| formula | space group | system | functional | remark | highest optical phonon frequency at Γ [cm-1] | experiment |
|---|---|---|---|---|---|---|
| SnCs4PI3 | P-6m2 | - | SevenNet-l3i5+D3(BJ) (machine-learned potential) | without LO-TO splitting | 294 | - |
| AlInSb2 | P-4m2 | +1% uniaxial strain along [100] | PET-MAD-S 1.6 (machine-learned potential) | without LO-TO splitting | 306 | - |
| ZnCa3O4 | Pmm2 | - | rigid-ion Morse (force field) | without LO-TO splitting | 606 | - |
| tetragonal BaTiO3 | P4mm | - | DFT (PBE) | without LO-TO splitting | 573 | highest zone-centre phonon = 519 cm⁻¹ (polycrystal, Raman) |
| GaIn3Se3S | P3m1 | +1.2% biaxial strain in the (0001) plane | PBE+D3(BJ) | without LO-TO splitting | 267 | - |
| Al2Mo | P4/mmm | +0.75% biaxial strain in the (001) plane | PET-OMat-S (machine-learned potential) | without LO-TO splitting | 370 | - |
| 4H-germanium | - | -1.5% biaxial strain in the (10-10) plane | r2SCAN meta-GGA | without LO-TO splitting | 308 | unstrained Ge (Fd-3m): highest zone-centre phonon = 301 cm⁻¹ (Raman spectroscopy) |
| CdMgCl4 | - | sheet, +1% uniaxial strain in its plane, at right angles to a shortest lattice vector | PET-OMAD-S+D3(BJ) (machine-learned potential) | without LO-TO splitting | 325 | - |
| Ga3AlAs2P2 | Cm | - | r2SCAN meta-GGA | without LO-TO splitting | 432 | - |
| aluminum nitride (AlN) | P6_3/mmc | - | rev-vdW-DF2 | without LO-TO splitting | 864 | AlN (F-43m): highest zone-centre phonon = 646 cm⁻¹ (film, infrared spectroscopic ellipsometry) |
| CdSnSSe | R3m | on the lattice of SnGeSSe | DFT (PBEsol) | doubtful: it relaxed to a cell whose proportions differ from the given one's by over 8%; without LO-TO splitting | 195 | - |
| TlCsHBr | P4mm | - | DFT-LDA | without LO-TO splitting | 1098 | - |
| TaWMoS6 | - | sheet | PET-OMAD-S (machine-learned potential) | without LO-TO splitting | 434 | - |
| BiFe2LaO6 | R32 | - | PET-OMat-S (machine-learned potential) | without LO-TO splitting | 657 | - |
| rock salt zirconium nitride | - | -1.2% biaxial strain in the (001) plane | r2SCAN meta-GGA | without LO-TO splitting | 522 | - |
| rock salt scandium nitride | Fm-3m | +1% biaxial strain in the (001) plane | SevenNet-l3i5 (machine-learned potential) | without LO-TO splitting | 316 | ScN (Fm-3m): highest zone-centre phonon = 340.7 cm⁻¹ (film, spectroscopic ellipsometry) |
| boron nitride (BN) | Fmm2 | +2.4% uniaxial strain along [100], other dimensions held | GFN1-xTB (tight binding) | without LO-TO splitting | 1202 | unstrained BN (hexagonal, P63/mmc): highest zone-centre phonon = 1370 cm⁻¹ (Lorentz oscillator parameters from literature infrared data) |
| HgCdBr4 | C2/m | - | DFT-LDA | without LO-TO splitting | 167 | - |
| indium monosulfide (InS) | - | sheet | DFT (PBEsol) | without LO-TO splitting | 291 | - |
| ScGaZnO4 | R3m | - | DFT-LDA | without LO-TO splitting | 673 | - |
| Pt3Te2 | - | sheet | PET-OMat-S (machine-learned potential) | without LO-TO splitting | 185 | - |
| Sn2LaNaO6 | I-42m | - | SevenNet-l3i5 (machine-learned potential) | without LO-TO splitting | 719 | - |
| L12 Pd3Sn | Pm-3m | +1% uniaxial strain along [111] | rev-vdW-DF2 | without LO-TO splitting | 200 | - |
| antimony triiodide (SbI3) | - | sheet, -1.6% biaxial strain in its plane | DFT (PBEsol) | without LO-TO splitting | 185 | - |
| lithium thioindate (LiInS2) | Pmmm | - | PET-OMAD-S (machine-learned potential) | without LO-TO splitting | 312 | LiInS2 (Pna21): highest zone-centre phonon = 400.4 cm⁻¹ (single crystal, polarized infrared reflectivity fit) |
| PdAl2 | Fm-3m | - | PET-MAD-S 1.6 (machine-learned potential) | without LO-TO splitting | 273 | - |
| TaW2Mo | P2/m | - | SevenNet-0 (machine-learned potential) | without LO-TO splitting | 184 | - |
| CoRhMn2 | Fm-3m | - | SevenNet-0 (machine-learned potential) | without LO-TO splitting | 241 | - |
| GaInSeTe | R3m | - | PBE+D3(BJ) | without LO-TO splitting | 245 | - |
| vanadium disulfide (VS2) | - | sheet | SevenNet-l3i5+D3(BJ) (machine-learned potential) | without LO-TO splitting | 466 | - |
| PZT 50/50 (Pb2ZrTiO6) | I4mm | +2.4% uniaxial strain along [001] | DFT (PBEsol) | without LO-TO splitting | 794 | - |
| HfTiC2 | Cmmm | - | DFT-LDA | without LO-TO splitting | 686 | - |